Simulation summary

With GGA-PBEsol, we obtain for sillimanite (Al2SiO5) ((100) biaxial strain, ε = +1.5%) a lattice parameter a of 7.575 Å, a unit-cell parameter b of 5.877 Å, a lattice parameter c of 7.631 Å, a mass density of 3.168 g/cm3, an average nearest-neighbor distance ⟨d_NN⟩ of 1.692 Å and a shortest O nearest-neighbour distance of 1.590 Å. In experiments on Al2SiO5 (Pnma), a = 7.675, b = 5.775, c = 7.486 Å (diffraction, on the paper's own axes). In experiments on unstrained Al2SiO5 (sillimanite, Pnma), the density is 3.24 g/cm³ (calculated from unit cell).

Calculations on InGaAsSb (Pmm2) (at 1.5 GPa) with GGA-PBE yield a lattice parameter a of 4.313 Å, a unit-cell parameter b of 4.346 Å, a lattice parameter c of 6.155 Å, a mass density of 5.487 g/cm3, an average nearest-neighbor distance ⟨d_NN⟩ of 2.598 Å and a shortest Ga nearest-neighbour distance of 2.543 Å.

With GGA-PBEsol, we obtain for La2YLuO6 (P3m1) a lattice parameter a of 3.761 Å, a lattice parameter c of 11.67 Å, a mass density of 7.405 g/cm3 and an average nearest-neighbor distance ⟨d_NN⟩ of 2.310 Å.

Calculations on SrHfBi2Sb4 (P4/mmm) (under an applied pressure of 4 GPa) with GGA-PBEsol yield a lattice parameter a of 5.075 Å, a lattice parameter c of 7.970 Å, a mass density of 9.475 g/cm3, an average nearest-neighbor distance ⟨d_NN⟩ of 3.173 Å, a shortest Bi nearest-neighbour distance of 3.116 Å and a distance from Bi to its farthest first-shell neighbor of 3.985 Å.

Calculations on AlB5P6 (P-62m) (under an applied pressure of 2 GPa) with PBE+D3(BJ) yield a lattice parameter a of 5.743 Å, a lattice parameter c of 6.495 Å, a mass density of 2.388 g/cm3, an average nearest-neighbor distance ⟨d_NN⟩ of 1.887 Å, a shortest Al nearest-neighbour distance of 2.166 Å and a distance from Al to its farthest first-shell neighbor of 2.166 Å.

With r²SCAN, we obtain for ordered In0.8Ga0.2P (Imm2) (uniaxially strained by -1.2% along [001]) a lattice parameter a of 4.123 Å, a unit-cell parameter b of 20.65 Å, a lattice parameter c of 5.745 Å, a mass density of 4.643 g/cm3, an average nearest-neighbor distance ⟨d_NN⟩ of 2.476 Å and a shortest P nearest-neighbour distance of 2.367 Å.

Calculations on ZnAl2S4 (Fd-3m) with GGA-PBE yield a lattice parameter a of 10.09 Å, a mass density of 3.201 g/cm3, an average nearest-neighbor distance ⟨d_NN⟩ of 2.375 Å, a shortest Al nearest-neighbour distance of 2.430 Å and a distance from Al to its farthest first-shell neighbor of 2.430 Å. Measurements on it find a = 9.988 Å (spinel, low-temperature form) and a density of 3.306 g/cm³ (spinel, X-ray density).

With GGA-PBE, we obtain for copper disulphide (Pnnm) (uniaxially strained by +0.5% along [100]) a lattice parameter a of 4.743 Å, a unit-cell parameter b of 5.844 Å, a lattice parameter c of 3.624 Å, a mass density of 4.220 g/cm3, an average nearest-neighbor distance ⟨d_NN⟩ of 2.175 Å and a shortest S nearest-neighbour distance of 2.035 Å. Experiment gives unstrained CuS2 (pyrite type, Pa-3) a density of 4.24 g/cm³.

Calculations on V2Co21C6 (Fm-3m) with GGA-PBE yield a lattice parameter a of 10.29 Å.

Calculations on PdPtGeSi (Pm) (+2% biaxial strain in the (001) plane) with GGA-PBEsol yield a lattice parameter a of 5.756 Å, a unit-cell parameter b of 3.665 Å, a lattice parameter c of 5.953 Å, a mass density of 10.64 g/cm3, an average nearest-neighbor distance ⟨d_NN⟩ of 2.455 Å and a shortest Pt nearest-neighbour distance of 2.426 Å.

Calculations on Cd3ZnS2Se2 (Pm) with GGA-PBEsol yield a lattice parameter a of 7.155 Å, a unit-cell parameter b of 4.128 Å, a lattice parameter c of 7.183 Å, a mass density of 5.190 g/cm3, an average nearest-neighbor distance ⟨d_NN⟩ of 2.455 Å and a conventional unit cell angle β of 109.6 °.

Calculations on HfMoS2Te2 (P3m1) ((0001) biaxial strain, ε = -0.8%) with rev-vdW-DF2 yield a lattice parameter a of 3.464 Å, a lattice parameter c of 13.31 Å, a mass density of 7.125 g/cm3, an average nearest-neighbor distance ⟨d_NN⟩ of 2.592 Å, a shortest Hf nearest-neighbour distance of 2.490 Å and a distance from Hf to its farthest first-shell neighbor of 2.490 Å.